DFT results

Task: estimate the PET-OMAD-S (machine-learned potential) result for L12 Pd₃Au (Pm-3m) (ε_biax = -2% in the (110) plane).
Answer: lowest optical phonon at the zone centre (negative if imaginary) 127.6 cm⁻¹

Task: estimate the LDA result for cubic Sn₃P₂ (Pn-3m).
Answer: volume 26.9 Å³/atom

Task: estimate the PBE result for trigonal WMoAl₁₀ (P312) (ε_biax = +2% in the (0001) plane).
Answer: density of states within about 0.4 eV of the Fermi level 0.206 states/eV per atom

Task: estimate the HSE06@PBE result for Ca6N2PSb (P4/mmm).
Answer: calculated smallest direct gap 1.556 eV

Task: estimate the PBE+D3(BJ) result for hexagonal WS₂ (tungsten(IV) sulfide) (P6₃/mmc) (ε_biax = -1% in the (0001) plane) (remark: without LO-TO splitting).
Answer: highest zone-center phonon 443 cm-1
As measured, unstrained WS2 (P63/mmc) has a highest zone-centre phonon of 438.3 cm⁻¹ (powder, 300 K, infrared reflectance).

Task: estimate the PBEsol result for TiV3O8 (P2/m) (-0.5% biaxial strain in the (001) plane).
Answer: volume 9.8 Å³/atom

Q: What does PBE give for cubic DyPtBi (F-43m) (ε_biax = -2.25% in the (001) plane)?
A: The mean in-plane stress, positive in tension is -3.136 GPa.

Task: estimate the MACE-MPA-0+D3(BJ) (machine-learned potential) result for monoclinic LaAlSi₂O₇ (C2).
Answer: formation energy -3.23 eV/atom

Q: What does PET-OMAD-S (machine-learned potential) give for monoclinic Ti₅Te₂Se₂ (C2/m) (ε_biax = -3.6% in the (100) plane)?
A: The energy relative to the unstrained cell is 22.88 meV/atom and the mean in-plane stress, positive in tension is -5.793 GPa.

Task: estimate the PET-OMat-S (machine-learned potential) result for tetragonal GeBiSbTe₄ (I-4m2).
Answer: formation energy -0.03 eV/atom

Task: estimate the PBE result for fluorite-type cobalt disilicide (ε_biax = -0.8% in the (001) plane).
Answer: calculated band gap 0.00 eV

Task: estimate the GFN1-xTB (tight binding) result for cubic LiTi₂Se₄ (Fd-3m).
Answer: bulk modulus 51 GPa

Q: What does PBEsol give for L12 FePd3 (Pm-3m)?
A: The density of states within about 0.2 eV of the Fermi level is 0.878 states/eV per atom, the mean Fermi velocity is 3.008 10⁵ m/s, the spin polarisation near the Fermi level is -45.46 % and the largest spin moment on one atom is 3.319 μB.
Measurements on it find an ordered moment of 2.73 μB (Cu3Au type, for Fe, 300 K, neutron diffraction and magnetization).

Q: What does PBE give for Ga6AlSb7 (R3m)?
A: The formation energy is -0.16 eV/atom.

Task: estimate the PET-OMAD-S (machine-learned potential) result for orthorhombic BiSb₃SeTe₅ (Imm2).
Answer: bulk modulus 47 GPa

Task: estimate the HSEsol result for cubic perovskite lead(II) titanate.
Answer: calculated smallest direct gap 2.662 eV

Q: What does LDA give for trigonal WReS₃Se (P3m1) (remark: doubtful: it includes the strain energy of another functional's geometry)?
A: The formation energy is -0.63 eV/atom.

Q: What does PBE give for an ultrathin sheet of MoSe₂ (molybdenum(IV) selenide) (uniaxial strain of +1% parallel to the shortest primitive vector, no Poisson relaxation)?
A: The energy relative to the unstrained cell is 0.911 meV/atom and the uniaxial stress, positive in tension is 1.048 N/m.

Q: What does PBEsol give for orthorhombic MgNiZn (Imma) (pressure: 9 GPa)?
A: The density of states within about 0.2 eV of the Fermi level is 0.413 states/eV per atom.

Q: What does revPBE give for orthorhombic VNbS₄ (Cmmm)?
A: The volume is 19.4 Å³/atom.

Task: estimate the PBEsol result for cubic ZrNi₄Zn (F-43m) (ε_biax = -0.8% in the (110) plane).
Answer: density of states within about 0.2 eV of the Fermi level 0.607 states/eV per atom, energy relative to the unstrained cell 1.777 meV/atom and mean in-plane stress, positive in tension -2.671 GPa

Q: What does PET-OMat-S (machine-learned potential) give for hexagonal TiC (titanium(IV) carbide) (P6₃/mmc) (+2% (10-10) biaxial strain, out-of-plane dimension fixed)?
A: The energy relative to the unstrained cell is 12.98 meV/atom and the mean in-plane stress, positive in tension is 8.308 GPa.

Q: What does rev-vdW-DF2 give for trigonal WHfS₄ (P3m1)?
A: The density is 6.780 g/cm³, the mean distance to the nearest neighbour is 2.482 Å, the lattice constant a is 3.430 Å, the lattice constant c is 11.79 Å and the mean distance from the S site to its 3 nearest neighbours is 2.482 Å.

Q: What does RPBE give for trigonal BaSr₂O₃ (P-3m1) (-2% axial strain in the [0001] direction)?
A: The energy relative to the unstrained cell is 2.897 meV/atom and the uniaxial stress, positive in tension is -2.354 GPa.